BaMgGe (P4/nmm): calculated and measured properties

Lattice constant c. Calculations give 7.937 Å with PBE, 7.893 Å with r2SCAN and 7.812 Å with PBEsol. In the lab it is 7.92 Å (diffraction).

Density. Calculations give 4.45 g/cm³ with PBE, 4.58 g/cm³ with r²SCAN+rVV10, 4.64 g/cm³ with PBEsol, 4.58 g/cm³ with rev-vdW-DF2 and 4.51 g/cm³ with r2SCAN. Experiment gives 4.56 g/cm³ (anti-PbFCl type, from cell volume, X-ray).

Lattice constant a. Calculations give 4.633 Å with PBEsol, 4.675 Å with r2SCAN and 4.689 Å with PBE. In the lab it is 4.64 Å (anti-PbFCl type).